[GFN1-xTB (tight binding)] SiGe [Pmma, No. 51], -2% (010) biaxial strain: V/N = 22.6 Å³/atom
[RPBE] Pt2Ni2GeSi3 [Pm, No. 6], +1.6% axial strain in the [010] direction: V/N = 14.6 Å³/atom
[DFT (PBEsol)] PdHf2 [I4/mmm, No. 139]: V/N = 18.7 Å³/atom [observed: volume 19.48 Å³/atom (diffraction)]
[DFT (PBEsol)] HfGeSi2O8 [Pm, No. 6], -1.5% (010) biaxial strain: V/N = 9.2 Å³/atom
[DFT (PBE)] Mn (manganese metal) [P4132, No. 213]: V/N = 10.9 Å³/atom [observed: Mn (I-43m): volume 12.21 Å³/atom (298 K, diffraction)]
[PBE+D3(BJ)] CdGeS2 [I4/mcm, No. 140], +1.5% axial strain in the [001] direction: V/N = 25.2 Å³/atom
[PBE+U] Rb6MnFeO5 [Cm]: V/N = 24.1 Å³/atom
[DFT (PBEsol)] Cu2Ni2Co [R3m, No. 160], -0.5% (0001) biaxial strain: V/N = 10.6 Å³/atom